{"formula": "trigonal WZrN", "sg": "P3m1", "xc": "r2SCAN", "intrinsic resistivity at 300 K [micro-ohm cm]": 24}
{"formula": "WC-type MoC", "xc": "r2SCAN", "intrinsic resistivity at 300 K [micro-ohm cm]": 8, "experiment": "MoC (fcc, Fm-3m): resistivity = 49 μΩ cm"}
{"formula": "B2 LaMg", "sg": "Pm-3m", "case": "+2% uniaxial strain along [001], other dimensions held", "xc": "r2SCAN", "intrinsic resistivity at 300 K [micro-ohm cm]": 64}
{"formula": "fluorite-type ScH2", "sg": "Fm-3m", "xc": "PBEsol", "intrinsic resistivity at 300 K [micro-ohm cm]": 11}
{"formula": "trigonal MoHfSi", "sg": "P3m1", "xc": "PBEsol", "intrinsic resistivity at 300 K [micro-ohm cm]": 41}
{"formula": "fluorite-type PtAl2", "sg": "Fm-3m", "case": "+4.5% biaxial strain in the (110) plane, other dimensions held", "xc": "r2SCAN", "intrinsic resistivity at 300 K [micro-ohm cm]": 9}
{"formula": "B2 CaCd", "sg": "Pm-3m", "xc": "PBEsol", "intrinsic resistivity at 300 K [micro-ohm cm]": 11}
{"formula": "Al", "case": "-0.5% uniaxial strain along [110]", "xc": "PBEsol", "intrinsic resistivity at 300 K [micro-ohm cm]": 2, "experiment": "unstrained Al (Fm-3m): resistivity = 2.7 μΩ cm"}
{"formula": "rhombohedral TiVC", "sg": "R3m", "case": "on the lattice of ZrTiC", "xc": "PBEsol", "intrinsic resistivity at 300 K [micro-ohm cm]": 45}
{"formula": "B2 CdSc", "sg": "Pm-3m", "xc": "PBEsol", "intrinsic resistivity at 300 K [micro-ohm cm]": 22}
{"formula": "rhombohedral Ga2Li3", "sg": "R-3m", "xc": "r2SCAN", "intrinsic resistivity at 300 K [micro-ohm cm]": 12}
{"formula": "A15 Nb3Sb", "xc": "r2SCAN", "remark": "doubtful", "intrinsic resistivity at 300 K [micro-ohm cm]": 73, "experiment": "resistivity = 70 μΩ cm (single crystal, 295 K, spot-welded leads)"}
{"formula": "hexagonal NiSe", "sg": "P63/mmc", "xc": "PBEsol", "intrinsic resistivity at 300 K [micro-ohm cm]": 26}
{"formula": "CaCuO2", "sg": "P4/mmm", "case": "+1% biaxial strain in the (100) plane", "xc": "PBEsol", "intrinsic resistivity at 300 K [micro-ohm cm]": 7}
{"formula": "hexagonal ordered Nb0.75Ta0.25N", "sg": "P-6m2", "case": "on the lattice of Nb3VN4", "xc": "PBEsol", "intrinsic resistivity at 300 K [micro-ohm cm]": 13}
{"formula": "cubic Mo2WNb", "sg": "Fm-3m", "xc": "PBEsol", "intrinsic resistivity at 300 K [micro-ohm cm]": 5}